Simulation summary

formula, symmetry, case, method, remark, mean atomic volume [Å³ per atom], experiment
cadmium tin diphosphide, R3m, -, GGA-PBEsol, -, 25.3, -
SrZrSe3, P63/mmc, at 2 GPa, r²SCAN, -, 26.7, -
InBAsSb, Pmm2, at 3 GPa, MACE-MPA-0 (machine-learned potential), doubtful: it relaxed to a cell whose proportions differ from the given one's by over 8%, 21.7, -
rock-salt germanium(II) sulfide, -, -, PET-OMat-S (machine-learned potential), -, 20.1, GeS (Pnma): volume = 20.54 Å³/atom (diffraction)
lithium nickel chloride (Li₆NiCl₈), Fm-3m, -, SevenNet-0 (machine-learned potential), -, 18.1, -
CdHgSSe, R3m, uniaxially strained by -1% along [0001], MACE-MPA-0 (machine-learned potential), -, 28.5, -
PbCdS2, Cm, at 1 GPa, r2SCAN+rVV10, -, 23.2, -
RuPI, P-6m2, -, optB88-vdW, -, 22.6, -
Ga₂AlSbAs₂, P3m1, -, GGA-PBE, -, 25.7, -
monoclinic argentic oxide, -, +1.6% (001) biaxial strain, GGA-PBE, -, 14.6, unstrained AgO (P21/c): volume = 13.25 Å³/atom (diffraction)
ordered InP₀.₅Sb₀.₅, R3m, -, GGA-PBEsol, -, 29.8, -
D019 Ti₃Ga, -, +0.75% (0001) biaxial strain, GGA-PBEsol, -, 15.9, unstrained Ti3Ga (P63/mmc): volume = 16.54 Å³/atom (diffraction)